crystal	symmetry	system	theory	result	experiment
TiZrHf2O8	Amm2, No. 38	-	PBE	unit cell dimension a 3.570 Å; cell parameter along the b axis 7.104 Å; unit-cell parameter c 10.54 Å; mass per unit volume 7.754 g cm⁻³; mean nearest-neighbour distance 2.007 Å	-
Cd2GeZnS4	Amm2, No. 38	at 6 GPa	PBE+D3(BJ)	unit cell dimension a 5.196 Å; cell parameter along the b axis 7.375 Å; unit-cell parameter c 7.409 Å; mass per unit volume 5.744 g cm⁻³; mean nearest-neighbour distance 2.545 Å; mean first-shell distance at the S site 2.580 Å	-
niobium stannide	Pm-3m, No. 221	at 3 GPa	r²SCAN	unit cell dimension a 4.187 Å; mass per unit volume 8.988 g cm⁻³; mean nearest-neighbour distance 2.961 Å; shortest bond length from Nb to its first coordination sphere 2.961 Å; longest Nb–X distance (X = first-shell neighbor) 2.961 Å; volumetric change -1.722 %	Nb3Sn (Cr3Si type, Pm-3n) at ambient pressure: density 8.92 g/cm³ (from X-ray cell, X-ray density)
Fe2MoHfSb2	R3m, No. 160	+1.5% biaxial strain in the (0001) plane	PBEsol	unit cell dimension a 4.250 Å; unit-cell parameter c 20.07 Å; mass per unit volume 9.992 g cm⁻³; mean nearest-neighbour distance 2.468 Å; shortest bond length from Hf to its first coordination sphere 2.593 Å; longest Hf–X distance (X = first-shell neighbor) 2.993 Å	-
Zn3STe2	C222	-1.2% biaxial strain in the (001) plane	PBEsol	unit cell dimension a 5.763 Å; cell parameter along the b axis 17.23 Å; unit-cell parameter c 5.898 Å; mass per unit volume 5.483 g cm⁻³; mean nearest-neighbour distance 2.439 Å; shortest bond length from Zn to its first coordination sphere 2.363 Å	-
W2SeTe3	P3m1	-	rev-vdW-DF2	unit cell dimension a 3.485 Å; unit-cell parameter c 13.86 Å; mass per unit volume 9.443 g cm⁻³; mean nearest-neighbour distance 2.681 Å; shortest bond length from Se to its first coordination sphere 2.574 Å; longest Se–X distance (X = first-shell neighbor) 2.574 Å	-
monoclinic Cu2GeS3	Cc	-	PBEsol	unit cell dimension a 6.373 Å; cell parameter along the b axis 11.11 Å; unit-cell parameter c 6.406 Å; mass per unit volume 4.590 g cm⁻³; mean nearest-neighbour distance 2.237 Å; conventional-cell β 109.2 deg	a = 5.3 Å (on the paper's own axes), density 4.36 g/cm³
ordered Sn0.3Ge0.3Si0.4	Imm2, No. 44	+3.6% biaxial strain in the (100) plane	PBE	unit cell dimension a 4.086 Å; cell parameter along the b axis 4.325 Å; unit-cell parameter c 30.65 Å; mass per unit volume 4.208 g cm⁻³; mean nearest-neighbour distance 2.549 Å; shortest bond length from Sn to its first coordination sphere 2.626 Å	-
TaW5Mo2	Pm	-1% biaxial strain in the (010) plane	PBEsol	unit cell dimension a 2.715 Å; cell parameter along the b axis 4.506 Å; unit-cell parameter c 10.26 Å; mass per unit volume 17.16 g cm⁻³; mean nearest-neighbour distance 2.689 Å; shortest bond length from W to its first coordination sphere 2.679 Å	-
SnTaS4	-	atomically thin sheet, -1.5% uniaxial strain in its plane, at right angles to a shortest lattice vector	PBEsol	unit cell dimension a 3.511 Å; cell parameter along the b axis 6.330 Å; mean nearest-neighbour distance 2.474 Å; thickness d from the bottommost to the topmost atom 2.904 Å; shortest bond length from S to its first coordination sphere 2.439 Å; longest S–X distance (X = first-shell neighbor) 2.606 Å	-
orthorhombic perovskite lanthanum chromium oxide	-	spins ferromagnetic	PBE	unit cell dimension a 5.558 Å; cell parameter along the b axis 7.829 Å; unit-cell parameter c 5.535 Å; mass per unit volume 6.589 g cm⁻³; mean nearest-neighbour distance 2.084 Å	LaCrO3 (orthorhombic perovskite, Pnma): a = 5.513, b = 5.476, c = 7.759 Å (300 K, Pbnm setting, on the paper's own axes); LaCrO3 (perovskite, Pnma): density 6.74 g/cm³
TiZr2HfO8	C222, No. 21	-	PBEsol	unit cell dimension a 5.557 Å; cell parameter along the b axis 10.39 Å; unit-cell parameter c 5.563 Å; mass per unit volume 5.552 g cm⁻³; mean nearest-neighbour distance 2.005 Å; shortest bond length from O to its first coordination sphere 1.959 Å	-